Simulation summary

MgAl2O4 (magnesium aluminate) (No. 63) by r2SCAN+D3(BJ)-ATM => theoretical Eg 6.25 eV
ordered MgS0.5Te0.5 (No. 156) by hybrid DFT (HSE06) => theoretical Eg 2.37 eV
ordered Mg0.5Hg0.5O (No. 166) by WC => effective mass of electrons 0.42 m₀
Cr-W-Cu-Al compound CrWCu2Al2 (No. 99) by BEEF-vdW => average volume per atom 13.6 Å3/atom
AgSn2 (P63/mmc) by DFT (PBEsol) => average DOS within approximately ±0.2 eV of the Fermi level 0.402 states/eV per atom, ħω_p (directional average) 8.069 eV, unscreened plasma energy in the basal plane 8.031 eV, intraband plasma energy for polarisation parallel to the c axis 8.142 eV, direction-averaged ρλ 9.133 10⁻¹⁶ Ω m², (ρλ)_ab 9.216 10⁻¹⁶ Ω m²
Co3Ni5 (P2/m) by PET-OMat-S (machine-learned potential) => average volume per atom 10.8 Å3/atom
L12 ZrRh3, biaxial ε∥ = +3.6%, (111) plane by hybrid DFT (HSE06) (remark: without LO-TO splitting) => maximum zone-center phonon frequency (no LO-TO splitting) 215 cm-1
magnesium vanadium oxide (MgVO2) (No. 12), +1% uniaxial strain parallel to [100] by hybrid DFT (HSE06) => maximum zone-centre phonon frequency ω_max of the modelled cell 571.7 cm-1, largest on-site spin moment 2.357 Bohr magnetons, energy relative to the unstrained structure 0.764 meV per atom, uniaxial tensile stress (negative in compression) 2.560 GPa
In4BSb5 (No. 44), biaxial ε∥ = -0.5%, (001) plane by DFT (r2SCAN) => average DOS within approximately ±0.2 eV of the Fermi level 0.035 states/eV per atom, energy relative to the unstrained structure 0.357 meV per atom, average in-plane stress (tensile positive) -0.370 GPa
yttrium ruthenium iridium silicide (YRuIrSi2) (No. 119) by DFT (r2SCAN) => lattice constant a 4.116 Å, lattice constant c 9.711 Å, theoretical density 8.851 g cm⁻³, mean nearest-neighbor separation 2.534 Å
ordered Zr1.5Ti0.5BiSb (No. 156) by DFT (PBEsol) (remark: without LO-TO splitting) => maximum zone-center phonon frequency (no LO-TO splitting) 246 cm-1
rubidium sodium zinc fluoride (Rb2NaZnF6) (No. 225) by PET-MAD-S 1.6 (machine-learned potential) (remark: without LO-TO splitting) => maximum zone-center phonon frequency (no LO-TO splitting) 457 cm-1
ordered In0.5Al0.5N (No. 156), +0.8% uniaxial strain parallel to [1-100] by DFT (r2SCAN) (remark: without LO-TO splitting) => maximum zone-center phonon frequency (no LO-TO splitting) 724 cm-1
Ta-Nb-Mo compound TaNbMo (No. 74), fixed ZrNbMo cell by hybrid DFT (HSE06) => average DOS within approximately ±0.2 eV of the Fermi level 0.365 states/eV per atom
yttrium gold sulfide (YAuS2) (No. 166) by G0W0+BSE => refractive index at 589 nm including excitonic effects 2.718
ordered In0.4Ga0.6As0.4Sb0.6 (No. 160), biaxial ε∥ = -0.5%, (10-10) plane by DFT (r2SCAN) => average volume per atom 28.6 Å3/atom
lanthanum indium fluoride (LaInF6) (No. 225), +2% (001) biaxial strain, out-of-plane dimension fixed by DSH+SOC => theoretical Eg 12.15 eV
Cr-Ir-Au compound Cr2Ir5Au (No. 139) by DFT (r2SCAN) => average volume per atom 14.2 Å3/atom
palladium selenide (Pd3Se2) (No. 155) by DFT (r2SCAN) => lattice constant a 6.456 Å, lattice constant c 7.854 Å, theoretical density 8.385 g cm⁻³, mean nearest-neighbor separation 2.544 Å, minimum distance from Pd to its nearest neighbors 2.544 Å, longest Pd–X distance (X = first-shell neighbor) 2.798 Å
lanthanum palladium tin arsenide (La2Pd2SnAs) (No. 187) by DFT (PBEsol) => incompressibility 89 GPa
FeRh2In (P4/mmm), at 3 GPa by DFT (r2SCAN) => average DOS within approximately ±0.2 eV of the Fermi level 0.569 states/eV per atom, average Fermi velocity 3.405 10⁵ m/s, spin polarization near the Fermi level -43.61 %, largest on-site spin moment 3.466 Bohr magnetons
SrAl2As2 (P63/mmc) by DFT (PBEsol) (remark: without LO-TO splitting) => maximum zone-center phonon frequency (no LO-TO splitting) 413 cm-1
LiAgPb2Cl6 (R3) by DFT (r2SCAN) => static εr 16.8
GeO2 (germanium dioxide) (No. 9) by DFT-LDA (remark: doubtful: it includes the strain energy of another functional's geometry) => ΔEf -1.80 eV/atom [experiment: GeO2 (phase not stated): formation enthalpy = -580 kJ/mol (298 K)]
La-Ag-Zn compound LaAg2Zn2 (No. 69) by r2SCAN-L => average volume per atom 21.0 Å3/atom
barium silver tin sulfide (BaAg2SnS4) (No. 23), -1.2% uniaxial strain parallel to [010] by hybrid DFT (HSE06) (remark: without LO-TO splitting) => maximum zone-center phonon frequency (no LO-TO splitting) 356 cm-1
TiIrCu2 (P4/nmm) by MACE-MPA-0 (machine-learned potential) (remark: doubtful: the cell is unstable against strain in DFT) => elastic stiffness coefficient c11 167.9 GPa, elastic stiffness coefficient c12 190.2 GPa, elastic stiffness coefficient c13 118.7 GPa, elastic stiffness coefficient c33 273.6 GPa, elastic stiffness coefficient c44 77.70 GPa
1T-palladium diselenide by BEEF-vdW (remark: without LO-TO splitting) => maximum zone-center phonon frequency (no LO-TO splitting) 212 cm-1 [experiment: PdSe2 (orthorhombic puckered pentagonal layered, Pbca): highest zone-centre phonon = 271.5 cm⁻¹ (300 K, Raman)]
Zr3S2Se2Te2 (No. 12) by r2SCAN+D3(BJ)-ATM => ΔEf -1.49 eV/atom
VS2 (vanadium disulfide) (No. 160) by r2SCAN+D3(BJ) => theoretical density 3.668 g cm⁻³, mean nearest-neighbor separation 2.351 Å, lattice constant a 3.169 Å, lattice constant c 17.96 Å, mean S-site bond distance (CN = 3) 2.352 Å
Mo-Ru-Co compound MoRu4Co (No. 146), biaxial ε∥ = +0.8%, (0001) plane by DFT-LDA => average DOS within approximately ±0.2 eV of the Fermi level 1.210 states/eV per atom
KCuTe (P-6m2) by DFT (PBEsol) => theoretical Eg 0.57 eV